DFT results

Calculations on B11 TiAg (+3.6% shear strain between [100] and [001]) with DFT (r2SCAN) yield a lowest optical phonon frequency at Γ (imaginary shown as negative) of 87.61 1/cm.
With LAK, we obtain for Sc<sub>2</sub>ZnIn in Fm-3m a DOS near E<sub>F</sub> (about ±0.2 eV) of 0.684 states/eV per atom and a mean Fermi speed of 3.352 10⁵ m/s.
With DFT (PBEsol), we obtain for TiMoCN in P-6 a cell volume per atom of 10.6 Å3/atom.
Calculations on Cs2KInCl6 in R-3 with DFT (PBEsol) (remark: without LO-TO splitting) yield an ω<sub>max</sub>(Γ) of 277 1/cm.
With PET-OMat-S (machine-learned potential), we obtain for alpha-Ga<sub>2</sub>O<sub>3</sub> (+1.5% uniaxial strain along [1-100]) an E(ε) − E(0) of 1.743 meV atom⁻¹ and an applied uniaxial stress (σ > 0 for tension) of 3.665 GPa.
Calculations on TeSe<sub>3</sub>O in P1 with hybrid DFT (HSE06) yield a cell volume per atom of 29.4 Å3/atom.
Calculations on RbCuSe in P-6m2 with SevenNet-l3i5 (machine-learned potential) yield an elastic constant C<sub>44</sub> of 10.78 GPa, a Hill-averaged Poisson ratio of 0.279, a polycrystalline P-wave velocity of 3.549 km/s, a S-wave velocity of the polycrystalline material of 1.964 km/s and a Debye temperature from elastic wave velocities of 216.8 K.
Calculations on HgSe in Pnma (-1.5% biaxial strain in the (100) plane) with r²SCAN+D3(BJ) yield a cell volume per atom of 27.3 Å3/atom. In the lab, unstrained HgSe (F-43m) shows a volume of 28.15 Å³/atom (diffraction).